Simulation summary

* Ba2 S5 Sn1 Sr2 (space group P1, No. 1), 56% unlike-species pairs, P1 ordering: WC (remark: doubtful: it includes the strain energy of another functional's geometry) formation energy from the elements -1.8 eV/atom
* L12 Ni3Sn, ε_biax = +1% in the (001) plane, all other strains zero: OFR2 calculated band gap Eg 0.0 eV [expt.: unstrained Ni3Sn (P63/mmc): band gap 0 eV (a metal, no gap)]
* C4H6N4O3Se2 (space group P-1), at 2 GPa: CHGNet 0.3.0+D3(BJ) (machine-learned potential) mean atomic volume 10 Å^3/atom
* Bi1 Cl6 V1 (space group R-3, No. 148): PBEsol DOS near EF (about ±0.2 eV) 0.690 states/eV per atom, degree of spin polarisation around EF 100 %, largest on-site spin moment 1.805 Bohr magnetons
* Cl1 Cs2 F5 Fe1 Na1 (space group I4mm, No. 107): mBJ magnetization M 0.5 Bohr magnetons per atom
* Co1 Fe5 Rh2 (space group I4/mmm, No. 139): PBEsol+DMFT largest paramagnetic-state d-shell local moment at long times 2.491 Bohr magnetons, largest equal-time local magnetic moment of any d shell 2.737 Bohr magnetons
* Nb3 Pt1 S6 Se2 (space group P3m1, No. 156): rev-vdW-DF2 DOS near EF (about ±0.4 eV) 0.451 states/eV per atom
* Ce1 In3 Y2 (space group P4/mmm, No. 123): PBEsol mean atomic volume 26 Å^3/atom